According to PBEsol+D3(BJ)-ATM, ordered In0.25Ga0.75Sb0.25P0.75 in R3m, rhombohedral has a formation energy per atom of -0.19 eV/atom.

At the DFT-LDA level, ordered Cd0.5Hg0.5S0.5Te0.5(11-20) in P3m1, trigonal (slab thickness = 4.3 Å) shows an average nearest-neighbor distance of 2.490 Å, a film thickness measured between the outermost atomic centers of 3.040 Å and a minimum nearest-neighbour distance of 2.421 Å.

At the PET-OMat-S (machine-learned potential) level, rocksalt NbC in Fm-3m, cubic shows a volume of 11.4 A^3/atom. Experiment gives it a volume of 11.16 Å³/atom (diffraction).

According to GGA-PBE, the Pt_Co defect in Hf2CoAuSn2 in R3m, rhombohedral (1 of 4 replaced) has a calculated maximum bandgap in the neighbourhood of the Fermi energy of 0.770 eV and a calculated highest occupied to lowest unoccupied eigenvalue gap of 0.000 eV.

According to r²SCAN, a freestanding sheet of Al4TeSeO2 has an average nearest-neighbor distance of 2.017 Å, a distance between the outermost atomic planes of 5.504 Å, an a of 3.454 Å, a length of lattice vector b of 5.642 Å and an average distance from O to its 3 nearest neighbors of 1.887 Å.

At the GGA-PBE level, PbHg2Zn3Se6 in Cm, monoclinic (remark: doubtful) shows a hole eff. mass (directional harmonic avg.) of 0.608 m0.

At the PET-OMat-S+D3(BJ) (machine-learned potential) level, Zn2PCl in P3m1, trigonal shows a volume of 22.1 A^3/atom.

According to GGA-PBEsol, the (10-10) surface of Sn2CGe in P63mc (16.9 Å film) has a density of states within about 0.2 eV of the Fermi energy of 0.411 states/eV per atom.

According to PBE0@PBE, the (0001) surface of α-quartz SiO2 in P3221 (9.1 Å film) has a calculated VBM–CBM gap of 6.40 eV. As measured, bulk SiO2 (quartz, P3121) has a band gap of 9.0 eV (approximate).

According to DFT-LDA, BP in P63/mmc has a volume of 15.5 A^3/atom. In the lab, BP (F-43m) shows a volume of 11.68 Å³/atom (diffraction).

At the HSE06@PBE level, ordered Ge0.5Si0.5SSe in C2, monoclinic shows a calculated maximum bandgap in the neighbourhood of the Fermi energy of 2.450 eV and a calculated highest occupied to lowest unoccupied eigenvalue gap of 2.450 eV.

According to PBE0@PBE, beta-Si3N4(0001) (slab thickness = 5.9 Å) has a calculated VBM–CBM gap of 4.38 eV. As measured, bulk Si3N4 (amorphous) has a band gap of 5.0 eV (approximate value).